Calculated properties

crystal; symmetry; case; functional; remark; volume per atom [Å3/atom]; expt.
AuAg4; R-3m; -; EAM (force field); -; 17; -
PtCu; P4/mmm; external pressure of 6 GPa; PBEsol; -; 13; -
ordered Ge0.25Si0.75C; R3m; -; GFN1-xTB (tight binding); doubtful: it relaxed to a cell whose proportions differ from the given one's by over 8%; 12; -
NbWS4; Cm; -; optB88-vdW; -; 19; -
ZrSiO4; Cmmm; -; PET-OMAD-S (machine-learned potential); -; 10; ZrSiO4 (I41/amd): volume = 10.97 Å³/atom (diffraction)
Ga2Al3P3As2; R3m; (0001) plane strained biaxially by -0.75%; PBE; -; 22; -
CoPdNiSi6; P3m1; -; r2SCAN; -; 14; -
cubic perovskite LaScO3; Pm-3m; -; AM05; -; 13; LaScO3 (Pnma): volume = 13.31 Å³/atom (diffraction)
ordered Ga0.75Al0.25N; P-43m; (110) plane strained biaxially by +2%; PBE; -; 12; -
TiGeC2; P6_3mc; -; LDA; -; 12; -
CdZnO2; Pmc21; -; WC; -; 14; -
orthorhombic tridymite (SiO2); C222_1; -; PBE; -; 16; volume = 15.08 Å³/atom (diffraction)
HfZrTi3N5; Imm2; -; PET-OMat-S (machine-learned potential); -; 11; -
Cs2AuYI6; P4/mmm; -; r2SCAN; -; 46; -
CuAu-type NiPt; -; -; SevenNet-0 (machine-learned potential); -; 13; -
MgSiN2; P3m1; -; r2SCAN; -; 11; -
MgPdF4; Cmmm; -1% biaxial strain in the (010) plane; PBE; -; 13; -
ordered Ge0.625Si0.375; Cm; under uniaxial strain of -2% in the [010] direction; Tersoff (force field); -; 21; -
Sc2GeSiO7; Cm; -; PET-OMAD-S (machine-learned potential); -; 12; -
PdNi3Ge4; Pm; at 1.5 GPa; PET-OMat-S (machine-learned potential); -; 14; -
TiO2; P3_121; (0001) plane strained biaxially by +2.4%; MACE-MPA-0 (machine-learned potential); -; 20; unstrained TiO2 (P42/mnm): volume = 10.39 Å³/atom (300 K, diffraction)
dhcp Ag; -; -; r2SCAN; -; 17; volume = 18.04 Å³/atom (diffraction)
Ru3Ir; Pmm2; -; PET-OMAD-S (machine-learned potential); -; 13; -
Cd2ZnTe3; P3m1; -; PBEsol; -; 32; -
Co2Ge; Pnma; -; PBEsol; -; 11; -
ordered PbS0.75Se0.25; R-3m; -; PET-MAD-S 1.6 (machine-learned potential); -; 27; -
Hf3Si3N8; P-6; -; PBEsol; -; 13; -
ordered Mg0.6Zn0.4O; Immm; -; PBE; -; 10; -
Co3Pd5Ni2; P3m1; -; PBE; -; 13; -
ordered Hf0.5Zr0.5C; P4/mmm; under uniaxial strain of -3.6% in the [001] direction; r2SCAN; -; 12; -
HfW2N3; P2/m; external pressure of 2.5 GPa; PBEsol; -; 10; -
Mg2SnS3; P-3m1; -; PBEsol; -; 20; -